Calculated properties

an estimate of Ce³⁺'s light (r²SCAN+U ΔSCF and a learned potential's force constants, scaled to measurement) run on CaFe2O4-type O4SrY2 finished: estimated photon energy of 5d → 4f emission from trivalent cerium = 2.27 eV
r2SCAN run on Nb4O13Tl4 [Pmma] finished: bulk elastic modulus = 143 GPa
r2SCAN run on Ca2LiPd3 [R-3m], (10-11) facet finished: surface energy γ = 1.01 J m-2
r2SCAN run on Co3Sn2Ti2 [R3m], (11-20) facet, slab: large finished: fluorine adsorption energy calculated with the r²SCAN functional = -2.161 eV
r2SCAN run on Mg15O48Si16Ta [Cm] finished: calculated energy band gap = 1.89 eV
r2SCAN run on hexagonal perovskite Ba3CeO9Ru2 finished: mass density = 6.74 g/cm^3, signed distance to the hull of all other phases (positive above) = 0 meV/atom, cohesive energy Ec = 5.74 eV per atom
r2SCAN run on CdO3Sr2 [C2/c] finished: V/N = 17.0 Å³/atom
r²SCAN+rVV10 run on ordered In0.125Ga0.875Sb [F-43m], interstitial H atom finished: binding energy of a single interstitial H atom = -1.51 eV, ΔV on adding one H atom = 17.0 Å³, total magnetic moment of the cell with one extra H atom relative to the pristine cell = 0.00 μB